Formula	Space group	System	Theory	Remark	Result	measured
CdHg2MnS4	Cm	-	HSE	not the ground state	largest spin moment on one atom 4.496 μB	-
rutile-type RuO2	-	biaxial ε∥ = +3%, (110) plane	r²SCAN	-	lowest optical phonon at the zone centre (negative if imaginary) 174.7 cm⁻¹	-
ZrMoN2	Amm2	-	r²SCAN	-	theoretical band gap 0.00 eV	-
Ba2Cu2CoO2Se2	I4/mmm	-	DFT-LDA	doubtful: it includes the strain energy of another functional's geometry	energy of formation -1.40 eV/atom	-
HfGeO4	I-4m2	-	r²SCAN	-	mean electronic relative permittivity 3.921; long-wavelength refractive index (mean over directions) 1.980; birefringence (extraordinary less ordinary index) 0.015	-
MgSnO3	Pnma	-	SOGGA	-	theoretical band gap 2.31 eV	MgSnO3 (phase not stated): optical gap 3.38 eV (film, direct allowed, spray-deposited from 1:1 Mg:Sn solution, annealed at 500 C, Tauc plot)
FrRbSeS3	Cm	-	GGA-PBEsol	-	energy of formation -0.59 eV/atom	-
Y2In3Ga3N8	P3m1	-	HSE	-	energy of formation -0.46 eV/atom	-
ZrMn2O6	P-31m	on the lattice of TiMn2O6	GGA-PBEsol	-	largest spin moment on one atom 2.426 μB	-
ZnS	P3m1	-	RS-DDH	-	theoretical smallest direct gap 3.518 eV	ZnS (sphalerite, F-43m): band gap 3.6 eV
LiLa2CuO2S2	P-4m2	-	AM05	-	mean electronic relative permittivity 6.442; long-wavelength refractive index (mean over directions) 2.538; birefringence (extraordinary less ordinary index) -0.144	-
PtSiS	Pca2_1	15 GPa	HSE	-	theoretical band gap 2.17 eV	-
D019 Fe3Ga	P63/mmc	+1.6% uniaxial strain along [0001], other dimensions held	r2SCAN+SOC	-	net moment 1.81 μB/atom	-
SnSTe	P6_3mc	+2% uniaxial deformation along [1-100], cell otherwise fixed	HSE03+SOC	-	density of states within about 0.2 eV of the Fermi level 0.143 states/eV per atom	-
AgAlSe2	P3m1	under uniaxial strain of +1.5% in the [1-100] direction	GLLB-SC	-	theoretical smallest direct gap 2.038 eV	unstrained AgAlSe2 (I-42d): band gap 2.55 eV
RhPtNiAl3	P3m1	-	r²SCAN	-	energy of formation -0.92 eV/atom	-